First-principles data

Q: What does DFT-HSE06 give for RbK(IO3)2 in R3m?
A: The calculated bandgap energy is 3.8 eV.

Task: estimate the DFT-PBE result for rhombohedral NaGeP in R3m, no. 160.
Answer: net magnetization 0.0 μB per atom

Q: What does DFT-r2SCAN give for orthorhombic Na₂SiS₃ in Cmc2₁, no. 36 (remark: without LO-TO splitting)?
A: The top zone-centre optical mode is 579 cm-1.

Q: What does r2SCAN, of the electrons alone, at long wavelengths give for cubic Ca₆ZrO₈ in Fm3̄m, no. 225?
A: The refractive index n is 1.850 and the Δn is 0.000.

Experiment gives BiCdO2I (alloy, I4/mmm) a band gap of 2.52 eV (nanostructure, optical absorption edge).
Task: estimate the DFT-HSE06 result for tetragonal BiCdO₂I in I4mm, no. 107.
Answer: calculated minimum direct band gap 2.75 eV

Q: What does derived from a calculation of effective masses (r2SCAN on HSE06+D3's structure, without spin-orbit coupling) give for LaI3 in Cmcm?
A: The r2SCAN conduction-band effective mass along the lightest intralayer direction is 1.03 m0 and the in-plane electron effective mass anisotropy m*_max/m*_min (r2SCAN) is 1.1.

Task: estimate the BSE on r2SCAN result for NOF3 in R3m.
Answer: fluorine K-edge XANES linear dichroic signal 3.232 Mb and energy of the first F K-edge peak below the conduction band minimum (BSE) 7.6 eV

Q: What does DFT-PBEsol give for orthorhombic KNb₃O₇ in Pmmm, no. 47?
A: The crystallographic density Dx is 5.37 g/cm³ and the DOS(EF) is 0.18 per eV per atom.